Task: estimate the PET-MAD-S 1.6 (machine-learned potential) result for CsSbI4 (Cmmm).
Answer: cell volume per atom 55 Å³/atom

Task: estimate the r²SCAN result for SiC (silicon carbide) (P63/mmc).
Answer: D(E) averaged from about 0.2 eV below to about 0.2 eV above EF 0.072 states/eV per atom and E − E(P3m1) 860.5 meV per atom

Task: estimate the PET-MAD-S 1.6 (machine-learned potential) result for Na6CSe (P-6m2).
Answer: formation energy per atom 0.0 eV/atom

Q: What does GGA-PBE give for PbSnPBi (R3m) (P = 3 GPa)?
A: The cell volume per atom is 31 Å³/atom.

Q: What does GGA-PBE give for HfNbN2 (P-6m2)?
A: The cell volume per atom is 11 Å³/atom.

Task: estimate the PET-OMat-S (machine-learned potential) result for Ag5AuSn2 (Amm2).
Answer: cell volume per atom 19 Å³/atom

Task: estimate the GGA-PBEsol result for CrPtO2 (C2/m) (+2% biaxial (010) strain at constant perpendicular cell length) (remark: doubtful: the result may have an error that comes from the set-up or the analysis).
Answer: largest local spin magnetic moment μ_spin 2.206 Bohr magnetons

Q: What does GGA-PBEsol give for Pd3Al (Pm-3m)?
A: The cell volume per atom is 14 Å³/atom.

Q: What does PBE0@PBE give for GeSn2N4 (I-42d)?
A: The theoretical energy band gap is 2.0 eV.

Task: estimate the GGA-PBE result for Mo3Fe3B (Fd-3m).
Answer: magnetization M 0.0 Bohr magnetons per atom

In experiments on unstrained CaPd2As2 (I4/mmm), the band gap is 0 eV (a metal, no gap).
Task: estimate the GGA-PBE result for CaPd2As2 (I4/mmm) (+3% biaxial (001) strain at constant perpendicular cell length).
Answer: theoretical energy band gap 0.0 eV

Task: estimate the PBEsol+D3(BJ)-ATM result for zinc-blende beryllium sulfide (F-43m) (under uniaxial strain of -1% in the [001] direction).
Answer: average high-frequency dielectric constant 5.434, n_avg (long-wavelength limit, mean over directions) 2.331 and birefringence (ne − no) -0.009

As measured, LaCrGe3 (P63/mmc) has a volume of 19.20 Å³/atom (295 K, diffraction).
Task: estimate the GGA-PBE result for LaCrGe3 (P63/mmc) (no spin).
Answer: cell volume per atom 19 Å³/atom

Task: estimate the GGA-PBEsol result for Ga7AlSb8 (Pmm2) ((001)-plane biaxial strain: -0.8%).
Answer: longest Sb–neighbour distance in the first coordination sphere 2.658 Å and (001) out-of-plane strain 0.744 %

Q: What does PBE+D3(BJ) give for Ta2WS6 (Cm) ((001)-plane biaxial strain: +2.25%)?
A: The theoretical energy band gap is 0.0 eV.

As measured, unstrained RuSb2 (Pnnm) has a volume of 21.05 Å³/atom (diffraction).
Task: estimate the PET-OMat-S (machine-learned potential) result for marcasite-type ruthenium diantimonide ((100)-plane biaxial strain: -0.75%).
Answer: cell volume per atom 22 Å³/atom